Computed values

Q: What does HSE06 hybrid DFT give for wurtzite GaAs (P63mc)?
A: The cell volume per atom is 23 Å3/atom.
Measurements on GaAs (F-43m) find a volume of 22.59 Å³/atom (diffraction).

Task: estimate the r2SCAN meta-GGA result for Ba₁₆CuGe₁₅Si₁₆ (R3, no. 146).
Answer: cell volume per atom 26 Å3/atom